Calculated properties

[ab initio molecular dynamics (r2SCAN, at a learned potential's melting point)] Ge2Ti3 (#127): mass density of the liquid phase from first-principles molecular dynamics at the computed melting point = 5.24 g/cm3, liquid-phase diffusion constant ⟨D⟩ averaged over all atoms at the computed melting point, from DFT-MD = 1.3 10⁻⁵ cm²/s, electronic density of states at the Fermi energy, N(EF), in the molten state at the predicted melting temperature (ab initio MD) = 0.86 per eV and atom
[DFT (r2SCAN)] ferroelectric RbH2PO4 (Fdd2): E_f = -1.96 eV per atom [experiment: RbH2PO4 (I-42d): formation enthalpy = -1562.9 kJ/mol (298 K)]
[r2SCAN+U] CaCrF6 (#148): mean atomic volume = 14.3 Å3/atom [experiment: volume = 14.54 Å³/atom (diffraction)]
[DFT (r2SCAN)] GaO6Y3 (#36), (110) face: surface formation energy = 1.12 J/m^2